{"compound": "AgHg2TlTe4", "space_group": "I-42m", "method": "DFT-r2SCAN", "atomic volume [Å³ per atom]": 35}
{"compound": "CsCl-type AlRu", "system": "-0.5% biaxial strain in the (110) plane", "expt.": "unstrained AlRu (Pm-3m): volume 13.39 Å³/atom (diffraction)", "method": "DFT-PBEsol", "atomic volume [Å³ per atom]": 13}